First-principles data

DFT-PBE gives PtCoB2 (I-4m2) (on the lattice of FeCoB2) a nearest-neighbor distance averaged over all atoms of 1.900 Å and a mean bond length between the Pt site and its 7 nearest neighbours of 2.235 Å.
DFT-PBEsol gives CoPt intermetallic (Pm-3m) (remark: doubtful: it includes the strain energy of another functional's geometry) a ΔE relative to the CuPt-type structure of 135.0 meV/atom.
DFT (r2SCAN) predicts that rutile HfO2 (P42/mnm) has a lowest zone-centre optic mode frequency (negative when imaginary) of 99.80 cm-1.
SevenNet-0 (machine-learned potential) gives WRu (P-6m2) (remark: without LO-TO splitting) a highest phonon wavenumber at q = 0 (without LO–TO splitting) of 174 cm-1.
As measured, unstrained FeSi (cubic B20, P213) has a highest zone-centre phonon of 436 cm⁻¹ (Raman scattering). DFT-PBEsol predicts that B20 iron monosilicide (uniaxial ε_[111] = +1.6%, ε⊥ = 0) (remark: without LO-TO splitting) has a highest phonon wavenumber at q = 0 (without LO–TO splitting) of 474 cm-1.
DFT-PBE predicts that Hg4SbB3O10 (Cm) has a calculated electronic band gap of 1.4 eV.
DFT-PBEsol gives ordered Sn0.5Ge0.25Si0.25 (P-4m2) (at 3 GPa) a mean atomic volume of 26 A^3/atom.
DFT (LDA) gives SnSi2O6 (C222) a mean atomic volume of 16 A^3/atom.